Simulation summary

PET-MAD-S 1.6 (machine-learned potential) predicts that VAl5 (R-3c) ((0001) in-plane biaxial strain of +2%) has an average volume per atom of 15.4 Å^3/atom.

DFT (r2SCAN) predicts that YSc2InN4 (I4/mmm) has an average volume per atom of 12.7 Å^3/atom.

DFT (LDA) predicts that anatase HfO2 (I41/amd) has an average volume per atom of 13.6 Å^3/atom. Experiment gives HfO2 (P21/c) a volume of 11.53 Å³/atom (diffraction).

LAK gives Rb2PtGe2 (P-3m1) an average volume per atom of 43.6 Å^3/atom.

vdW-DF-C09 predicts that NiBr2 (nickel bromide) (R-3m) has an average volume per atom of 22.4 Å^3/atom. Experiment gives it a volume of 24.21 Å³/atom (diffraction).

DFT (PBEsol) predicts that TiP (titanium phosphide) (Fm-3m) (starting from the C2/m structure) has an average volume per atom of 15.0 Å^3/atom.

MACE-MPA-0 (machine-learned potential) gives Pb2Ge5Si5 (P3m1) ((0001) in-plane biaxial strain of -0.8%) an average volume per atom of 24.6 Å^3/atom.

DFT (PBEsol) predicts that NiAgIn2 (C2/m) has an average volume per atom of 19.3 Å^3/atom.

DFT (PBE) gives Mn3Ga (Pm-3n) (remark: not the ground state) an average volume per atom of 11.5 Å^3/atom.

CHGNet 0.3.0 (machine-learned potential) predicts that hexagonal cadmium sulfide ((11-20) in-plane biaxial strain of -2.4%) has an average volume per atom of 25.9 Å^3/atom. When unstrained CdS (P63mc) is measured, the volume is 25.12 Å³/atom (diffraction).

GFN1-xTB (tight binding) predicts that h-boron nitride (P63/mmc) (uniaxially strained by -0.75% along [1-100]) has an average volume per atom of 9.1 Å^3/atom. Experimentally, unstrained BN (P63/mmc) has a volume of 9.04 Å³/atom (diffraction).

DFT (PBE) gives Ga3NAs2 (P3m1) an average volume per atom of 19.6 Å^3/atom.

WC gives CsCl-type MgLu an average volume per atom of 24.7 Å^3/atom. When it is measured, the volume is 25.89 Å³/atom (diffraction).

DFT (PBEsol) predicts that LiSbS2 (C2/c) ((100) in-plane biaxial strain of +1%) has an average volume per atom of 20.0 Å^3/atom.

DFT (PBE) predicts that TbCoHg (Pnma) has an average volume per atom of 20.0 Å^3/atom.

DFT (PBE) gives Sn2ZnS3 (P3m1) an average volume per atom of 29.9 Å^3/atom.

DFT (PBEsol) predicts that Sr2ZrSnO6 (I4/m) (uniaxially strained by +0.8% along [001]) has an average volume per atom of 13.6 Å^3/atom.

DFT (LDA) gives In2AlAsSb2 (P3m1) an average volume per atom of 29.9 Å^3/atom.

SevenNet-0 (machine-learned potential) predicts that Au2SiPSb (Amm2) has an average volume per atom of 23.0 Å^3/atom.

CHGNet 0.3.0 (machine-learned potential) predicts that RuCoCuAl3 (Amm2) (+1.2% uniaxial strain along [100]) has an average volume per atom of 12.8 Å^3/atom.

EAM (force field) gives WMoCuAl5 (P4/mmm) ((001) in-plane biaxial strain of +1.6%) an average volume per atom of 16.3 Å^3/atom.

PBE+D3(BJ) gives SnGeS3Se (P3m1) an average volume per atom of 21.6 Å^3/atom.

DFT (LDA) gives Na2Te (sodium telluride) (P63/mmc) an average volume per atom of 25.6 Å^3/atom. As measured, Na2Te (Fm-3m) has a volume of 32.42 Å³/atom (diffraction).

SCAN predicts that RuNiSi4 (R-3m) (at 8 gigapascals) has an average volume per atom of 13.2 Å^3/atom.